ScAuS₂ [R3̄m] | SCAN+rVV10 | calculated minimum vertical band gap 1.333 eV
ordered SrMg₀.₂₅Zn₀.₇₅Ge [Imm2] | PBEsol | B_0 46 GPa
CuC2N3 [Cmcm], +2% uniaxial strain along [001], other dimensions held | r²SCAN+D3(BJ) (remark: doubtful: it relaxed to a cell whose proportions differ from the given one's by over 8%) | reciprocal of the direction-averaged inverse hole effective mass 1.104 m_0 | ΔE vs. the undeformed cell 0.904 meV atom⁻¹ | σ_uniaxial (tensile > 0) 1.832 GPa
Cd₂HgS₂Te [Cm], at 1 GPa | r²SCAN | V/N 28.1 Å³ per atom
WTi₅Al₂ [P4̄m2] | BEEF-vdW | density of states N(E) averaged over approximately E_F ± 0.2 eV 1.450 states/eV per atom | spin polarization P close to the Fermi level 6.09 % | maximum local spin moment 0.240 μB
MoF₅ [C2/m] | HSE06+D3(BJ) | maximum local spin moment 0.855 μB
TaMnNi₆ [P4/mmm] | rVV10 | lowest Γ-point phonon frequency excluding acoustic modes (imaginary reported as negative) 126.8 cm-1
IrCu6 [R-3m] | r²SCAN | V/N 12.0 Å³ per atom
Sn₃S₄Te₂ [P3m1] | rev-vdW-DF2 | V/N 25.8 Å³ per atom
Cu3Cd2AsO6 [C2/m] | PBEsol (remark: without LO-TO splitting) | highest optical phonon frequency at Γ 688 cm-1
wurtzite HgS [P6₃mc] | rev-vdW-DF2 | VRH shear modulus G 12.85 GPa | E_VRH 35.73 GPa | ΔE (vs. P3221 phase) 31.47 meV atom⁻¹ | Hill-averaged Poisson ratio 0.390 | longitudinal sound speed in the polycrystalline material 3.121 km s⁻¹ | S-wave velocity of the polycrystalline material 1.326 km s⁻¹ [measured: HgS (cinnabar, P3121): longitudinal speed of sound 2.4 km/s, transverse speed of sound 1.27 km/s]
W3VCrN5 [R3m] | PET-OMat-S (machine-learned potential) (remark: not the ground state) | V/N 9.7 Å³ per atom
Mg₂ScNi₉ [R3̄m] | r²SCAN | enthalpy of formation -0.23 eV atom⁻¹
Ga₂AlNSb₂ [P3m1] | r²SCAN | calculated density 5.128 g/cm3 | mean nearest-neighbour (NN) spacing 2.307 Å | lattice constant a 3.992 Å | lattice constant c 19.90 Å | mean distance d_avg of the 4 nearest atoms from the Sb site 2.598 Å
ordered Cd₀.₅Hg₀.₅Se₀.₈₇₅Te₀.₁₂₅ [Pmm2] | PBEsol | V/N 29.3 Å³ per atom
ZrCrN₂ [P6̄] | PET-OMat-S (machine-learned potential) | enthalpy of formation -0.89 eV atom⁻¹
CuNbO₃ [P2₁/c], under biaxial strain of -0.8% in the (100) plane | mBEEF | calculated minimum vertical band gap 1.010 eV [measured: unstrained CuNbO3 (C2/m): smallest direct gap 2.09 eV (powder, diffuse reflectance)]
MgMnPd2 [R-3m] | HSE12s | calculated E_g 0.00 eV
W2CrMn [Fm-3m] | PBEsol | density of states N(E) averaged over approximately E_F ± 0.2 eV 0.841 states/eV per atom | average v_F 3.247 10⁵ m/s | second-order elastic constant C12 217.0 GPa | second-order elastic constant C44 121.4 GPa
InBiSb₂S₃Te₃ [Cm], ordering with Cm symmetry, 67% of pairs unlike | HSE06+D3(BJ) | median energy of optical excitations 2.568 eV
Fe₂Mn [C2/m] | HSE06 | calculated E_g 0.00 eV
CdZr3Se [Cmcm] | HSE06 | density of states N(E) averaged over approximately E_F ± 0.2 eV 0.536 states/eV per atom
Fe₃PtSi₄ [R3] | LAK | magnetization M 0.27 Bohr magnetons per atom
Co₆Sn₅Al [Cmmm], NM calculation | r²SCAN | density of states N(E) averaged over approximately E_F ± 0.4 eV 0.903 states/eV per atom | relative energy (reference: run with ferromagnetic initial moments) 218.8 meV per Co atom
Ca₄Zn₂Al [R3̄m] | HSE06 | enthalpy of formation -0.13 eV atom⁻¹
CdSiN₂ [I4̄2d] | DD-r²SCANH | calculated minimum vertical band gap 4.051 eV
PtAuIn₃ [P2/m] | r²SCAN | calculated density 11.49 g/cm3 | mean nearest-neighbour (NN) spacing 2.756 Å | lattice constant a 5.706 Å | cell length b 4.582 Å | lattice constant c 8.146 Å | angle between the a and c axes of the conventional cell 92.03 °
ordered Sc₀.₂₅Ga₀.₂₅Al₀.₅N [Pm], ordering with Pm symmetry, 62% of pairs unlike | HSE06 | V/N 11.5 Å³ per atom
Ga4S4TeSe [Cm] | rev-vdW-DF2 | density of states N(E) averaged over approximately E_F ± 0.2 eV 0.184 states/eV per atom
scheelite-type YVO₄, at 6 GPa | HSE06 | calculated minimum vertical band gap 4.516 eV [measured: YVO4 (I41/amd) at ambient pressure: band gap 3.78 eV (optical absorption)]
γ-TiAl [P4/mmm], +3% shear strain between [110] and [001] | HSE06 | density of states N(E) averaged over approximately E_F ± 0.2 eV 0.554 states/eV per atom | average v_F 5.428 10⁵ m/s | ΔE vs. the undeformed cell 5.797 meV atom⁻¹ | shear stress σ_s 3.854 GPa
TiCrFe₂Ir₂Al₂ [P4̄m2] | mBEEF (remark: not the ground state) | magnetization M 0.26 Bohr magnetons per atom